compound & symmetry & system & functional & remark & result & observed \\
\hline
GdCoNi4 & Cmmm & - & r2SCAN+rVV10 & - & D(E) averaged from about 0.2 eV below to about 0.2 eV above E$_{F}$ 0.700 states/eV per atom; spin polarization near the Fermi level -52.89 %; maximum site-projected spin moment 6.713 μ_B & - \\
CdCo$_{2}$O$_{3}$ & No. 156 & at 16 GPa & r²SCAN & - & D(E) averaged from about 0.2 eV below to about 0.2 eV above E$_{F}$ 0.309 states/eV per atom; spin polarization near the Fermi level -63.13 %; maximum site-projected spin moment 2.535 μ_B & - \\
AlTaO4 & Cmc21 & - & GGA-PBE & - & atomic volume 12 Å^3/atom & AlTaO4 (C2/m): volume 11.73 Å³/atom (diffraction) \\
In$_{2}$GaAlO$_{6}$ & No. 8 & +2% biaxial strain in the (001) plane & GGA-PBEsol & - & hole conductivity effective mass (directional harmonic mean) 2.649 m_0; strain energy per atom 5.923 meV per atom; average of the two in-plane principal stresses (tension taken as positive) 4.175 GPa & - \\
Sn$_{7}$Ge & No. 215 & - & GFN1-xTB (tight binding) & - & atomic volume 33 Å^3/atom & - \\
NaAlSiO$_{4}$ & No. 173 & - & SevenNet-l3i5 (machine-learned potential) & - & atomic volume 14 Å^3/atom & NaAlSiO4 (P32): volume 13.44 Å³/atom (300 K, diffraction) \\
GaAl2Sb3 & Imm2 & - & r²SCAN & - & computed band gap E$_{g}$ 1.1 eV & - \\
W$_{4}$Se$_{3}$Te$_{5}$ & No. 6 & +1.5% biaxial strain in the (001) plane, other dimensions held & PBE+D3(BJ) & - & D(E) averaged from about 0.4 eV below to about 0.4 eV above E$_{F}$ 0.278 states/eV per atom; strain energy per atom 6.443 meV per atom; average of the two in-plane principal stresses (tension taken as positive) 3.051 GPa & - \\
TaNbAsP & No. 44 & at 2.5 GPa & GGA-PBE & - & first-shell P bond distance (max.) 2.560 Å; volumetric strain -1.345 % & - \\
cubic pyrochlore Ca$_{2}$Nb$_{2}$O$_{7}$ & - & -1% biaxial strain in the (110) plane & GGA-PBEsol & - & strain energy per atom 2.652 meV per atom; average of the two in-plane principal stresses (tension taken as positive) -3.211 GPa & - \\
Hg$_{2}$SSe & No. 156 & - & PET-OMat-S (machine-learned potential) & - & VRH shear modulus G 14.64 GPa; Young's modulus E in the Hill approximation 39.60 GPa; elastic stiffness constant C$_{11}$ 64.23 GPa; elastic stiffness constant C$_{12}$ 37.28 GPa; elastic stiffness constant C$_{13}$ 30.57 GPa; elastic stiffness constant C$_{33}$ 77.11 GPa & - \\
NaBiSe$_{2}$ & No. 166 & - & PW91 & doubtful & hole conductivity effective mass (directional harmonic mean) 0.735 m_0 & - \\
TaS$_{2}$ & - & isolated sheet, -1.5% biaxial strain in its plane & GGA-PBEsol & - & D(E) averaged from about 0.2 eV below to about 0.2 eV above E$_{F}$ 0.717 states/eV per atom; strain energy per atom 7.565 meV per atom; average in-plane stress σ$_{2D}$ (+ tensile, − compressive) -2.638 N/m & - \\
HgIn & No. 166 & +2.4% biaxial strain in the (0001) plane & r²SCAN & doubtful: the k-mesh, or the interpolation on it, may be too coarse & strain along the (0001) plane normal -2.845 % & - \\
MgAl$_{3}$ & No. 65 & - & WC & doubtful & average Fermi velocity 10.17 10⁵ m/s & - \\
NbMnCoAl & No. 216 & -1% biaxial strain in the (001) plane & GGA-PBE & doubtful: the gap is so narrow that the bands may be crossed or inverted & computed direct gap E$_{g}$,dir 0.058 eV & - \\